Computed values

According to DFT (PBEsol), MnCoPdNi (Pmm2) (ε_biax = +2.25% in the (100) plane, all other strains zero) has an average DOS within approximately ±0.2 eV of the Fermi level of 0.784 states/eV per atom, a mean magnitude of the group velocity on the Fermi surface of 2.954 10⁵ m/s, a DOS spin polarization near EF of -47.31 %, a largest on-site spin moment of 3.342 μ_B, an energy relative to the unstrained structure of 16.50 meV/atom and an average in-plane stress (tensile positive) of 9.121 GPa.

According to DFT (PBEsol), alpha-MnTe (P63/mmc) (+1% uniaxial strain along [1-100], other dimensions held) (remark: doubtful) has an average DOS within approximately ±0.2 eV of the Fermi level of 0.183 states/eV per atom.

According to r2SCAN meta-GGA, Mn2Co3Ni3 (Pmm2) (shear strain of +6.75% between the [100] and [001] directions) has an average DOS within approximately ±0.2 eV of the Fermi level of 0.729 states/eV per atom, a DOS spin polarization near EF of -33.65 % and a largest on-site spin moment of 3.347 μ_B.

According to DFT (PBE), cubic perovskite cadmium metatitanate (Pm-3m) (remark: doubtful) has an average DOS within approximately ±0.2 eV of the Fermi level of 0.019 states/eV per atom.

According to DFT (PBEsol), Ag2CuIn (P3m1) has an average DOS within approximately ±0.2 eV of the Fermi level of 0.288 states/eV per atom and a mean magnitude of the group velocity on the Fermi surface of 10.24 10⁵ m/s.

At the r2SCAN meta-GGA level, Zr2TaNbN4 (Pmm2) (under biaxial strain of +2% in the (001) plane) shows an average DOS within approximately ±0.2 eV of the Fermi level of 0.320 states/eV per atom, an energy relative to the unstrained structure of 16.93 meV/atom and an average in-plane stress (tensile positive) of 11.81 GPa.

According to PW91, hcp platinum has an average DOS within approximately ±0.2 eV of the Fermi level of 1.986 states/eV per atom and a mean magnitude of the group velocity on the Fermi surface of 3.569 10⁵ m/s.

According to DFT (PBE), fcc copper has an average DOS within approximately ±0.2 eV of the Fermi level of 0.306 states/eV per atom, a mean magnitude of the group velocity on the Fermi surface of 10.86 10⁵ m/s, a GH of 49.89 GPa, a VRH-averaged elastic modulus E of 133.7 GPa, a stiffness matrix element C11 of 173.4 GPa and a stiffness matrix element C12 of 121.8 GPa. Experimentally, Cu (Fm-3m) has a shear modulus of 45 GPa (fcc), a Young's modulus of 117 GPa (hard temper), a C11 of 170 GPa (single crystal, 300 K, ultrasonic pulse-echo) and a C12 of 121.4 GPa (fcc).

At the rev-vdW-DF2 level, 1T-tantalum(IV) selenide (under biaxial strain of -1.5% in the (0001) plane) shows an average DOS within approximately ±0.2 eV of the Fermi level of 0.495 states/eV per atom, a mean magnitude of the group velocity on the Fermi surface of 5.539 10⁵ m/s, an energy relative to the unstrained structure of 4.578 meV/atom and an average in-plane stress (tensile positive) of -2.309 GPa.

At the DFT (PBE) level, ordered Hg0.5Zn0.5Se (R-3m) shows an average DOS within approximately ±0.2 eV of the Fermi level of 0.432 states/eV per atom and a mean magnitude of the group velocity on the Fermi surface of 4.661 10⁵ m/s.

At the r2SCAN+rVV10 level, HfGeSi (F222) shows an average DOS within approximately ±0.2 eV of the Fermi level of 0.286 states/eV per atom.

At the DFT (PBEsol) level, B2 RuGa (Pm-3m) shows an average DOS within approximately ±0.2 eV of the Fermi level of 0.880 states/eV per atom, a mean magnitude of the group velocity on the Fermi surface of 4.876 10⁵ m/s, a GH of 102.5 GPa, a VRH-averaged elastic modulus E of 267.9 GPa, a stiffness matrix element C11 of 333.2 GPa and a stiffness matrix element C12 of 178.9 GPa.

According to DFT-LDA, Zr2MoN3 (P-3m1) (-0.8% uniaxial strain along [0001]) has an average DOS within approximately ±0.2 eV of the Fermi level of 0.500 states/eV per atom.

At the DFT (PBEsol) level, Ni5PdGe2Si (Amm2) (at 3 GPa) shows an average DOS within approximately ±0.2 eV of the Fermi level of 0.279 states/eV per atom.

According to r2SCAN meta-GGA, Fe3Ni3C2 (C2) (uniaxially strained by -4.5% along [001]) has an average DOS within approximately ±0.2 eV of the Fermi level of 0.599 states/eV per atom, a DOS spin polarization near EF of -35.46 % and a largest on-site spin moment of 2.475 μ_B.

According to vdW-DF-C09, BaPbNb2O6 (P4/mmm) (in the BaPbTi2O6 lattice) (remark: doubtful) has an average DOS within approximately ±0.2 eV of the Fermi level of 0.260 states/eV per atom.